Computed values

| Crystal | Symmetry | Functional | Result | measured |
|---|---|---|---|---|
| BaScO3 | Pm-3m, cubic | r²SCAN | electric field gradient Vzz at Ba 0.00 ×10²¹ V/m²; electric field gradient Vzz at Sc 0.00 ×10²¹ V/m²; electric field gradient Vzz at O -4.24 ×10²¹ V/m²; O-site field-gradient asymmetry parameter 0.00; size of the O NMR quadrupolar coupling CQ 2.62 MHz; highest NQR transition frequency for O 0.787 MHz | - |
| CaTiIr2Si | I-4m2, tetragonal | r²SCAN | distance between the nearest iridium and silicon atoms 2.48 angstrom; distance between the nearest titanium and iridium atoms 2.48 angstrom; distance between the nearest calcium and iridium atoms 3.13 angstrom | - |
| thulium oxide (Tm2O3) | C2/m, monoclinic | r²SCAN | bulk modulus K 172 GPa | bulk modulus 169 GPa (powder, pressure-volume equation of state) |
| K14In4O13 | P2_1/c, monoclinic | r²SCAN shifted to the HSE06 gap | direct-transition absorption onset at α = 1 × 10⁴ cm⁻¹ 3.40 eV; calculated energy difference ΔE (absorption onset minus band gap) 0.10 eV; direct-transition absorption onset at α = 10 × 10⁴ cm⁻¹ 3.96 eV; absorption coefficient at 589 nm from direct transitions 0.00 per μm; ideal PCE at 0.5 μm absorber thickness (direct transitions only) 1.8 % | - |
| Cu2CoTeO6 | C2/c, monoclinic | HSE | calculated energy gap 1.55 eV | - |
| MgPd2Au | P4/mmm, tetragonal | r²SCAN | N_4d(EF) of Pd in states/(eV·Pd atom) 0.39; N_5d(EF) of Au in states/(eV·Au atom) 0.086 | - |
| Sr2ZnBi5 | I4mm | r²SCAN+rVV10 | unscreened Drude plasma frequency ħω_p 5.28 eV; smallest principal value of unscreened ħω_p 4.12 eV; ħω of the lowest plasmon 12.41 eV; plasmonic figure of merit −ε′/ε″ at 633 nm 1.1; solar absorptivity of the opaque material 27 %; light transmittance τv of a 10 nm layer 32 % | - |
| Ti2Ni2InBi | I-42d, tetragonal | r²SCAN | electron effective mass in the ab plane 0.94 m_e; electron effective mass me* along the c direction 0.92 m_e | - |
| La2CuAl3 | P63/mmc | r²SCAN | imaginary part of the interband dielectric function at 3 eV 14; imaginary part of the interband dielectric function at 5 eV 7.6 | - |
| Ir7Cu | Fm-3m, cubic | r²SCAN | electronic density of states N(EF) with SO coupling 1.14 per eV per atom; cohesive energy with SOC 6.01 eV/atom | - |
| C11b Ti2Pd | - | r²SCAN | imaginary part of the interband dielectric function at 0.5 eV 30; imaginary part of the interband dielectric function at 0.75 eV 39; imaginary part of the interband dielectric function at 1 eV 40; imaginary part of the interband dielectric function at 1.25 eV 37; imaginary part of the interband dielectric function at 1.5 eV 38; imaginary part of the interband dielectric function at 2 eV 27 | - |
| BaCrWO6 | C2, monoclinic | HSE | calculated minimum direct band gap 2.74 eV; calculated electronic band gap Eg with SOC included 2.70 eV | - |